First-principles data

Task: estimate the PBEsol result for monoclinic ordered Hg0.5Zn0.5Te (Pm).
Answer: volume 31 Å³/atom

Q: What does PBEsol give for Fe2Se3O9 (P63/m) (+1.5% uniaxial strain along [0001]) (remark: not the ground state)?
A: The volume is 14 Å³/atom.
As measured, unstrained Fe2Se3O9 (P63/m) has a volume of 14.04 Å³/atom (293 K, diffraction).